Simulation summary

compound, symmetry, system, functional, remark, electron affinity (EA) [eV], observed
MgCdSSe, P3m1, "(11-20) surface, 4.2 Å film", PBE+D3(BJ), -, 3.35, -
InAs, -, "film with its surfaces parallel to the (10-10) planes, ~8 Å thick", HSE06@PBE, -, 3.98, -
orthorhombic HfGeO4, "Cmmm, #65", "(1 0 0)-oriented surface, film thickness 13.0 Å", HSE06@PBE, -, 6.38, -
orthorhombic Ga2Al3P3As2, "Imm2, #44", "(1 0 0)-oriented surface, film thickness 7.9 Å", DFT (PBE), -, 4.12, -
AlIn4GaSe6, -, nanosheet, PBE+D3, doubtful, 4.22, -
zinc blende GaAs, "F-43m, #216", "(1 1 0)-oriented surface, film thickness 4.0 Å", DFT-LDA, -, 3.79, "electron affinity = 4.05 eV (single crystal, (110) face, cleaved surface)"
monoclinic TaNbO5, "P21/m, #11", "(0 1 0)-oriented surface, film thickness 5.7 Å", DFT (PBE), -, 3.98, -
HfZrS2Se2, -, nanosheet, HSEsol, -, 5.18, -
rock-salt YN, Fm-3m, "(110) surface, 6.9 Å film", TPSS, -, 1.66, -
AlN, -, "neutral nitrogen vacancy (V_N) in a sheet, supercell size: 32 atoms", HSE03, -, 2.40, -
theta-Al2O3, -, "(0 0 1)-oriented surface, film thickness 5.5 Å", DFT (PBEsol), -, 3.56, Al2O3 (phase not stated): electron affinity = 1.92 eV
monoclinic YSc5N6, "C2/m, #12", "(1 0 0)-oriented surface, film thickness 13.8 Å", DFT (PBE), -, 3.71, -
BiSbSeTe2, -, "neutral antimony antisite on the bismuth site (Sb_Bi) (next to 3 Se and 3 Te) in a sheet, supercell size: 20 atoms", SCAN, doubtful, 5.00, -
4H-ZnS, -, "(11-20)-oriented surface, film thickness 7.7 Å", DFT (PBE), -, 3.63, "ZnS (zincblende, F-43m): electron affinity = 3.9 eV"
GeO2, C2221, "(110) surface, 13.2 Å film", PBE+D3(BJ), -, 6.28, -
Al2Ga3P5, I-4m2, "(100) surface, 5.8 Å film", DFT (PBE), -, 5.02, -
monoclinic In3Ga3Se4Te2, "Cm, #8", "nanosheet, 1L", PBE+D3(BJ), -, 4.04, -
orthorhombic MgSiO3, "Pnma, #62", "(0 0 1)-oriented surface, film thickness 4.8 Å", DFT (PBE), -, 2.73, -
CsKF2, P4/mmm, "(110) surface, 11.4 Å film", DFT (PBEsol), -, 0.76, -
GeS, R3m, "(11-20) surface, 11.3 Å film", RPBE, -, 3.85, GeS (Pnma): electron affinity = 4.11 eV (photoemission ionisation energy minus band gap)
trigonal Sn2PbSeTe2, "P3m1, #156", "(11-20)-oriented surface, film thickness 8.8 Å", rSCAN, -, 3.92, -
Ga2NAs, -, "film with its surfaces parallel to the (11-20) planes, ~7 Å thick, indexed on the ordered crystal's axes, outermost As replaced by P", DFT-LDA, -, 4.71, -
tetragonal Sc3InAlN5, "I4mm, #107", "(1 1 0)-oriented surface, film thickness 8.8 Å", DFT-LDA, -, 3.19, -
cubic K2PtBr6, Fm-3m, "(111) surface, 17.3 Å film", DFT (PBE), -, 4.97, -